Relaxed structures from a DFT study of interstitial Pt in InSb (F-43m)

They can include metastable forms and reference structures, such as a clean host or a free molecule. Learned potentials proposed many of the starting structures, and made any amorphous part.

A periodic cell (In27PtSb27, charge +2, net moment 2 μB), relaxed in DD-RSH-CAM:
55
Lattice="9.7811 0 -9.7811 0 9.7811 -9.7811 9.7811 9.7811 0" pbc="T T T"
Sb 14.691 14.635 -17.97
Sb 17.955 17.874 -17.954
Sb 11.438 11.387 -17.95
In 6.609 9.795 -16.372
In 16.299 13.045 -16.298
Sb 11.409 8.142 -14.66
Sb 8.176 11.421 -14.674
Sb 14.689 11.371 -14.694
Sb 17.968 14.637 -14.694
Sb 14.65 18.003 -14.661
Sb 11.365 14.679 -14.618
Pt 13.779 15.548 -13.775
In 6.599 6.531 -13.104
In 13.042 6.526 -13.04
In 9.764 9.774 -13.042
In 16.292 9.77 -13.037
In 13.059 12.94 -13.036
Sb 11.414 4.888 -11.413
Sb 8.131 8.146 -11.393
Sb 14.662 8.144 -11.41
Sb 4.903 11.409 -11.419
Sb 11.385 11.394 -11.389
Sb 17.951 11.387 -11.446
Sb 8.14 14.654 -11.417
Sb 14.617 14.669 -11.355
Sb 11.397 17.937 -11.396
In 9.771 0.004 -9.772
In 6.595 3.249 -9.796
In 9.782 6.529 -9.788
In 6.504 9.799 -9.764
In 13.045 9.778 -9.762
In 9.77 13.069 -9.765
In 3.224 6.56 -9.739
Sb 8.157 11.404 -8.153
Sb 14.684 11.415 -8.17
Sb 8.158 4.904 -8.149
Sb 4.896 8.145 -8.139
Sb 11.389 8.145 -8.138
Sb 11.422 14.653 -8.139
In 9.804 3.251 -6.581
In 13.114 6.543 -6.603
In 3.279 3.263 -6.517
In 0.028 6.513 -6.511
In 6.511 6.523 -6.51
In 3.253 9.767 -6.512
In 9.768 9.797 -6.498
Sb 4.89 4.883 -4.888
Sb 8.14 8.143 -4.896
Sb 11.424 11.409 -4.903
In 0.027 3.26 -3.259
In 6.518 3.264 -3.272
In 3.226 0.031 -3.221
In 9.741 6.56 -3.219
In 3.257 3.257 -0.024
In 6.511 6.515 -0.024
